## copper germanium selenide (Cu2GeSe3) [No. 36]
HSE06 results
computed VBM–CBM gap: 0.77 eV
experiment: Cu2GeSe3 (diamond type): band gap = 0.8 eV

## GeSSe [No. 164], using the HfSSe cell parameters
r²SCAN+rVV10 results
computed VBM–CBM gap: 0.38 eV

## Sn4Te5Se3 [P3m1]
HSE06+D3(BJ) results
computed VBM–CBM gap: 0.00 eV

## HfTiAg [No. 129]
PBEsol results
computed VBM–CBM gap: 0.00 eV

## ScMoN3 [No. 40], (100) biaxial strain, ε∥ = +4.5%, ε⊥ = 0
DD-RSH-CAM results
computed VBM–CBM gap: 1.86 eV

## KMg2GaO4 [No. 121]
PBEsol results
computed VBM–CBM gap: 2.75 eV

## CdBe2Zn2Se5 [No. 160]
r²SCAN+SOC results
computed VBM–CBM gap: 1.83 eV

## 2H-tungsten(IV) sulfide [No. 194], sheared by +1.2% between the [0001] and [11-20] axes
HSE06+D3(BJ) results
computed VBM–CBM gap: 1.56 eV
experiment: unstrained WS2 (2H, P63/mmc): band gap = 1.35 eV

## PNO2F6 [No. 12], P = 3 GPa
HSE06+D3 results
computed VBM–CBM gap: 6.00 eV

## LuTiSn [P4/nmm]
r2SCAN results
computed VBM–CBM gap: 0.00 eV

## BN [F-43m], +3.6% uniaxial strain along [001], other dimensions held
HSE06 results
computed VBM–CBM gap: 5.44 eV
experiment: unstrained BN (zincblende, F-43m): band gap = 6.36 eV (298 K)

## KNa2CaH5 [No. 71]
TASK results
computed VBM–CBM gap: 4.95 eV